{"formula": "PbFCl-type barium hydride chloride", "xc": "vdW-DF-cx", "density [g/cc]": 4.29, "formation energy with respect to competing phases [meV/atom]": -41, "experiment": "density 4.15 g/cm³ (PbFCl type)"}
{"formula": "KCu₆Se₅", "sg": "P4̄m2", "xc": "phonons alone in r2SCAN, at 300 K", "electron mean free path λ at room temperature (r2SCAN) [nm]": 3.9}
{"formula": "Rb4Au3Br", "sg": "Im-3m", "case": "start: r²SCAN", "xc": "derived from G0W0 from r2SCAN", "calculated abs(E_g(G0W0) − 2.3 eV) [eV]": 0.46}
{"formula": "K₂Li₂HfTe₄", "sg": "C2/m", "case": "start: r²SCAN", "xc": "G0W0 from r2SCAN", "G0W0-corrected r2SCAN minimum direct band gap [eV]": 1.60, "offset of the smallest direct gap above the band gap in G0W0 starting from r2SCAN [eV]": 0.00}
{"formula": "Heusler Co₂FeSi", "xc": "r2SCAN", "net magnetization [μB/atom]": 1.50, "experiment": "saturation moment per atom 1.49 μB"}
{"formula": "Cs₂MgSiCl₆", "sg": "Fm3̄m", "xc": "r2SCAN+rVV10", "ΔH_f [eV atom⁻¹]": -1.86}
{"formula": "LuCuTe2", "sg": "P3m1", "xc": "r2SCAN", "ε_∞": 10.63}
{"formula": "Li₅MgSi₂", "sg": "P4̄m2", "xc": "PBEsol", "net magnetization [μB/atom]": 0.00}
{"formula": "RbLiWO₄", "sg": "Pc", "xc": "HSE06", "calculated VBM–CBM gap [eV]": 6.32}
{"formula": "Li2Ca3C4", "sg": "I4/mmm", "xc": "r2SCAN", "net magnetization [μB/atom]": 0.00}
{"formula": "Zn₂AlTaN₄", "sg": "I4̄", "xc": "HSE06", "calculated direct gap E_g^dir [eV]": 4.61}
{"formula": "sodium fluorotitanate", "sg": "P321", "xc": "r2SCAN", "ΔH_f [eV atom⁻¹]": -3.47}
{"formula": "C40 TiSi2", "sg": "P6222", "xc": "PBEsol, at 300 K with vibrations", "vibrationally corrected PBEsol equilibrium volume at room temperature [Å3/atom]": 13.97, "experiment": "TiSi2 (Fddd): volume 14.14 Å³/atom (diffraction)"}
{"formula": "KSn2Sb2", "sg": "R-3m", "xc": "anisotropic Eliashberg theory in PBEsol", "T_c (aniso. Eliashberg) [K]": 2.6}
{"formula": "V₃AsN", "sg": "Cmcm", "xc": "r2SCAN+rVV10", "net magnetization [μB/atom]": 0.00}
{"formula": "LaRh", "sg": "Pm3̄m", "xc": "PBEsol, at 300 K with vibrations", "vibrationally corrected PBEsol equilibrium volume at room temperature [Å3/atom]": 22.26}